First-principles data

arsenic tritelluride, two-dimensional crystal, -0.8% biaxial strain in its plane by GGA-PBEsol → mean nearest-neighbor separation 2.716 Å, thickness t measured between outermost atomic centres 6.080 Å, shortest Te–X distance (X in the first shell) 2.641 Å, maximum distance from Te to its first-shell neighbors 3.174 Å
Sn4C9Si3 (P3m1), at 4 GPa by rev-vdW-DF2 → calculated band-gap energy 0.0 eV
Sn2Si4C5Ge (P3m1) by rev-vdW-DF2 → a-axis lattice constant 3.167 Å, length of lattice vector c 19.33 Å, ρ 4.771 g/cm^3, mean nearest-neighbor separation 1.999 Å, shortest Si–X distance (X in the first shell) 1.884 Å, maximum distance from Si to its first-shell neighbors 1.935 Å
orthorhombic tantala (#65), +1.6% biaxial strain in the (001) plane by GGA-PBE → calculated minimum direct energy gap 2.883 eV [measured: unstrained Ta2O5 (Amm2): band gap = 4.0 eV (powder, diffuse reflectance)]
ZrSiO4 (C2) by GGA-PBEsol → ρ 2.173 g/cm^3, mean nearest-neighbor separation 1.708 Å, conventional unit cell angle β 90.00 ° [measured: ZrSiO4 (zircon, I41/amd): density = 4.7 g/cm³ (mineral)]
Mn2Ge2O7 (C2/m) by r²SCAN → calculated band gap on the k-point mesh, which may exceed the true gap (0 if below 0.1 eV) 0.56 eV
LiZnP (F-43m), +0.5% uniaxial strain along [001] by LDA → total energy per atom referenced to zero strain 0.137 meV atom⁻¹, applied uniaxial stress (σ > 0 for tension) 0.601 GPa
Ta2V2CN3 (P3m1) by SCAN → calculated band-gap energy 0.0 eV